silver aluminium telluride (AgAlTe2) (P42/m, no. 84) by HSE06 → calculated band gap 2.95 eV; vs experiment: AgAlTe2 (I-42d): band gap = 2.27 eV (300 K, room-temperature measurement quoted from Tell et al.)
Ba4Hg2BiAsSb2 (Pm) by MS0 (remark: doubtful: the gap is so narrow that the bands may be crossed or inverted) → calculated band gap 0.07 eV